Formula	Symmetry	System	expt.	Functional	Remark	Cell volume per atom [Å3/atom]
TlSe-type InGaSe₂	-	+1.6% [110] uniaxial strain	-	HISS	-	26
YScSe	P4/nmm	-	-	DFT (r2SCAN)	-	22
indium pyrosilicate	C2/m	-	volume 11.89 Å³/atom (300 K, diffraction)	TPSS	-	12
Na₂ScInCl₆	R3	+1.5% [11̄00] uniaxial strain	-	MACE-MPA-0 (machine-learned potential)	-	29
Ba₃SSe₂	P3̄m1	-	-	MACE-MPA-0 (machine-learned potential)	-	36
MgHf₂Ni₉	P4/mmm	under biaxial strain of +1.6% in the (001) plane	-	PET-OMat-S (machine-learned potential)	-	13
La₄Ag₃Li	Pmm2	-	-	DFT-PBEsol	doubtful: it relaxed to a cell whose proportions differ from the given one's by over 8%	27
KGaOTe	Pmm2	-	-	DFT-PBEsol	-	25
Cd₃PbS₂Te₂	R3m	-	-	WC	-	31
MoSn2	Fddd	-	-	SevenNet-0 (machine-learned potential)	-	21
Ir₈Fe	I4/mmm	-	-	PET-OMat-S (machine-learned potential)	-	14
FeCo3Pd3	Imm2	at 4 GPa	-	DFT-PBEsol	-	12
Sc₂Fe₂Ge₃	Cmcm	-	-	DFT (r2SCAN)	-	17
Pu₂InGa	P4/mmm	-	-	DFT (LDA)	-	21
Sn₂GePb	P6̄m2	under biaxial strain of +0.8% in the (101̄0) plane	-	SevenNet-0 (machine-learned potential)	-	35
Hg₂Zn₃Te₅	R3m	-	-	Stillinger-Weber (force field)	-	30
PdCoO₂ delafossite	-	+2% [0001] uniaxial strain	-	hybrid DFT (HSE06)	-	10
In₄GaAs₅	I4̄	-	-	DFT (r2SCAN)	-	27
CoTiAl6	P-6m2	-	-	EAM (force field)	doubtful: it relaxed to a cell whose proportions differ from the given one's by over 8%	18
TiPtTe4	P2/m	-	-	vdW-DF2	-	31
Cu₄AuIn	C2/m	-	-	DFT (r2SCAN)	-	14
Pt₂NiSi₃	R3m	under biaxial strain of -1% in the (112̄0) plane	-	DFT (r2SCAN)	-	15
Sn₃PtSSe₇	Cm	-	-	rev-vdW-DF2	-	25
ZrNb3C2P2	P3m1	-	-	DFT-PBEsol	-	14